Simulation summary

At the DFT (r2SCAN) level, SiC (space group Pm, no. 6) shows a ΔH<sub>f</sub> of -0.18 eV/atom. When SiC (phase not stated) is measured, the formation enthalpy is -65.3 kJ/mol, or -0.338 eV/atom (298 K).
According to HSE06+D3, Ba<sub>2</sub>AsF (space group Pnma, no. 62) has a ΔH<sub>f</sub> of -2.29 eV/atom.
According to DFT (r2SCAN), Ca<sub>2</sub>B<sub>2</sub>O<sub>5</sub> (space group P-1, no. 2) has a ΔH<sub>f</sub> of -3.06 eV/atom. When Ca2B2O5 (α) is measured, the formation enthalpy is -2722.9 kJ/mol (298 K).
At the r2SCAN+rVV10 level, BiIn<sub>2</sub>O<sub>2</sub>F<sub>5</sub> (space group Pnma, no. 62) shows a ΔH<sub>f</sub> of -2.43 eV/atom.
At the DFT (r2SCAN) level, La<sub>4</sub>Y<sub>2</sub>O<sub>9</sub> (space group C2/m, no. 12) shows a ΔH<sub>f</sub> of -3.72 eV/atom.
At the r2SCAN+rVV10 level, In (space group P-3m1, no. 164) shows a ΔH<sub>f</sub> of 0.04 eV/atom.
According to DFT (r2SCAN), Hf<sub>5</sub>Ta<sub>3</sub>N<sub>12</sub> (space group Pm, no. 6) has a ΔH<sub>f</sub> of -1.50 eV/atom.
At the hybrid DFT (HSE06) level, Cu2AlSi2As3Se2 (space group Imm2) shows a ΔH<sub>f</sub> of -0.33 eV/atom.
At the DFT (r2SCAN) level, HfPd2Au (space group I4/mmm) shows a ΔH<sub>f</sub> of -0.76 eV/atom.
At the DFT (r2SCAN) level, KScZrO4 (space group P-421m) shows a ΔH<sub>f</sub> of -3.27 eV/atom.
At the HSEsol level, Cs<sub>2</sub>CaCl<sub>4</sub> (space group I4/mmm, no. 139) shows a ΔH<sub>f</sub> of -2.38 eV/atom.
According to r2SCAN+rVV10, Nb<sub>2</sub>BC (space group Cmcm, no. 63) has a ΔH<sub>f</sub> of -0.75 eV/atom.
According to DFT (r2SCAN), HfN (space group P6<sub>3</sub>/mmc, no. 194) has a ΔH<sub>f</sub> of -1.77 eV/atom. When HfN (B1, Fm-3m) is measured, the formation enthalpy is -88.2 kcal/mol, or -1.91 eV/atom (298 K).
At the DFT (r2SCAN) level, Ru2VGa (space group Fm-3m) shows a ΔH<sub>f</sub> of -0.55 eV/atom.
According to DFT (r2SCAN), LiRu (space group P-3m1, no. 164) has a ΔH<sub>f</sub> of 0.08 eV/atom.
According to DFT (r2SCAN), Y<sub>2</sub>Zr<sub>5</sub>N<sub>8</sub> (space group R-3m, no. 166) has a ΔH<sub>f</sub> of -1.82 eV/atom.
At the DFT (r2SCAN) level, TaMo<sub>5</sub>HTe<sub>8</sub> (space group P-1, no. 2) shows a ΔH<sub>f</sub> of -0.30 eV/atom.
At the r2SCAN+rVV10 level, HgMoTe<sub>2</sub> (space group P6<sub>3</sub>/mmc, no. 194) shows a ΔH<sub>f</sub> of -0.20 eV/atom.
According to DFT (r2SCAN), Zn<sub>4</sub>O<sub>3</sub>S (space group I-42m, no. 121) has a ΔH<sub>f</sub> of -1.40 eV/atom.
At the r2SCAN+rVV10 level, AgBeAlTe<sub>3</sub> (space group P2<sub>1</sub>, no. 4) shows a ΔH<sub>f</sub> of -0.39 eV/atom.
According to DFT (r2SCAN), orthorhombic Cu<sub>3</sub>AsS<sub>4</sub> has a ΔH<sub>f</sub> of -0.28 eV/atom. In experiments on Cu3AsS4 (Pmn21), the formation enthalpy is -172.2 kJ/mol (powder, 298 K, EMF).
According to DFT (r2SCAN), CaGaAlSi (space group P-3m1, no. 164) has a ΔH<sub>f</sub> of -0.43 eV/atom.
According to DFT (r2SCAN), YNi<sub>3</sub> (space group R3m, no. 160) has a ΔH<sub>f</sub> of -0.28 eV/atom.
According to DFT (r2SCAN), Cs<sub>2</sub>TlInF<sub>6</sub> (space group Fm-3m, no. 225) has a ΔH<sub>f</sub> of -2.77 eV/atom.